- scheelite-type calcium molybdenum oxide (I41/a): RS-DDH theoretical energy gap 5.80 eV [experimental value: band gap = 4.76 eV (single crystal, optical absorption edge)]
- wurtzite aluminium nitride, biaxially strained by -2.25% in the (11-20) plane: LDA theoretical energy gap 4.53 eV [experimental value: unstrained AlN (adamantine, P63mc): band gap = 6.2 eV (300 K)]
- lutetium orthotantalate (I41/a): HSE06 theoretical energy gap 5.95 eV
- AlBP2 (P3m1): HSE06 theoretical energy gap 1.20 eV
- Ti-Ta-Pt compound TiTa2Pt (Ama2): HSE06 theoretical energy gap 0.00 eV
- Mg-Ti-Rh compound MgTi2Rh3 (P4/mmm): PBEsol theoretical energy gap 0.00 eV
- sodium silver zirconium selenide NaAg3ZrSe4 (P-43m): LDA theoretical energy gap 1.02 eV
- strontium titanium fluoride SrTiF5 (C2/c), 3 GPa: evGW0@r2SCAN theoretical energy gap 5.26 eV